Task: estimate the optB88-vdW result for rock-salt ScN (space group Fm-3m) (remark: without LO-TO splitting).
Answer: highest-frequency Γ mode without LO–TO splitting 283 cm⁻¹
Experimentally, ScN (Fm-3m) has a highest zone-centre phonon of 340.7 cm⁻¹ (film, spectroscopic ellipsometry).